First-principles data

NaBrF in I4/mmm / SCAN / calculated minimum direct band gap 1.544 eV
B-Ta2O5 in C2/c, -3% uniaxial strain along [100] / AK13 / calculated minimum direct band gap 4.047 eV; vs experiment: unstrained Ta2O5 (Amm2): band gap = 4.0 eV (powder, diffuse reflectance)